| crystal | symmetry | system | experimental value | method | remark | result |
|---|---|---|---|---|---|---|
| BaSrCrO₄ | P2₁/m, #11 | (010) face, 8.7 Å thick | - | HSE06 | - | calculated band gap 2.92 eV |
| Nb2W2Mo3 | C2/m | (100) surface, 14.9 Å film | - | HSE03+SOC | - | calculated band gap 0.00 eV |
| Cs₂RbFeF₆ | Fm-3m, #225 | (110) face, 9.7 Å thick | - | r2SCAN+rVV10 | - | net moment 0.50 μB per atom |
| LaZnSbS | R-3m, #166 | Sc substituting for La (Sc_La), 1/8 substitution | - | HSEsol | - | calculated widest gap near the Fermi level 0.374 eV; calculated gap between filled and empty levels 0.374 eV |
| SrLaCu2As2 | P-3m1 | - | - | r²SCAN | - | lattice constant a 4.191 Å; lattice constant c 8.636 Å; density 6.363 g/cm³; mean distance to the nearest neighbour 2.682 Å; shortest distance between two atoms 2.424 Å |
| Mo₄TeSe₂S₅ | - | two-dimensional structure | - | HSE06 | doubtful | electron affinity 3.71 eV |
| SrCuGe₃ | Fmm2, #42 | - | - | r²SCAN | - | calculated band gap 0.00 eV |
| Ru2CuAl3 | P4/nmm | (100) surface, 6.3 Å film | - | HSE06 | doubtful: it includes the strain energy of another functional's geometry | surface energy 2.01 J/m² |
| Pd₄AuIn | C2/m, #12 | (100) face, 12.6 Å thick | - | HISS | doubtful: it includes the strain energy of another functional's geometry | surface energy 1.34 J/m² |
| Y₂ZrN₃ | P-3m1, #164 | - | - | PET-OMat-S (machine-learned potential) | - | volume 13.7 Å³ per atom |
| ScInW₂O₈ | P-3m1, #164 | - | - | SCAN | doubtful: it includes the strain energy of another functional's geometry | energy of formation -2.44 eV per atom |
| YMnAl₃ | Pm-3m, #221 | - | - | r²SCAN | - | Poisson's ratio (Hill average) 0.286; longitudinal speed of sound in a polycrystal 6.238 km/s; transverse speed of sound in a polycrystal 3.416 km/s; elastic Debye temperature 429.3 K |
| Cd₃Zn₃Te₃SSe₂ | Cm, #8 | - | - | r²SCAN | doubtful | hole mass (harmonic mean over directions) 0.270 m_e |
| fluorite UO₂ | - | - | ordered moment 1.78 μB (fluorite, single crystal, for U, 5 K, neutron diffraction) | PBEsol | - | largest spin moment on one atom 1.625 μB |
| K₃MnH₅ | I4/mcm, #140 | - | - | DD-RSH-CAM | not the ground state | calculated widest gap near the Fermi level 5.509 eV; calculated gap between filled and empty levels 5.509 eV; largest spin moment on one atom 3.960 μB |
| wolframite-type NiMoO₄ | - | - | band gap 1.7 eV (polycrystal, 295 K, optical reflectance edge); NiMoO4 (C2/m): ordered moment 1.62 μB (for Ni, 1.5 K, neutron powder diffraction) | HISS | not the ground state | calculated widest gap near the Fermi level 3.922 eV; calculated gap between filled and empty levels 3.922 eV; largest spin moment on one atom 1.773 μB |